When BiCaFeO6Sr (F-43m, No. 216) (constrained to the BaCaFeBiO6 lattice) is calculated with vdW-DF-cx, the computed energy gap is 0.0 eV.
We ran revPBE on cubic PbHfO3 (Pm-3m) and found that its computed energy gap is 2.6 eV. In experiments on PbHfO3 (perovskite, Pbam), the band gap is 3.4 eV (optical measurement).
When Fe2Ni9Pt (P4/mmm, No. 123) (uniaxial ε_[100] = +2%, ε⊥ = 0) is calculated with DFT-LDA, the computed energy gap is 0.0 eV.
When a freestanding sheet of ordered ReS0.5Se1.5 (constrained to the W2SSe3 lattice) is calculated with DFT (PBE), the computed energy gap is 0.0 eV.
We ran DFT (PBE) on CaSnZr2O6 (Pmm2) (on the lattice of SrSnZr2O6) and found that its computed energy gap is 3.0 eV.
We ran DFT (PBEsol) on BaHfTi2O7 (Imma) (at 12 GPa) and found that its computed energy gap is 2.6 eV.
When LiLaP2O7 (I-4m2) is calculated with PW91, the computed energy gap is 0.0 eV.
When Cu3Ni (Pm-3m, No. 221) (constrained to the PtCu3 lattice) is calculated with WC, the computed energy gap is 0.0 eV. In experiments on unstrained Cu0.75Ni0.25 (alloy, Fm-3m), the band gap is 0 eV (metallic, no gap).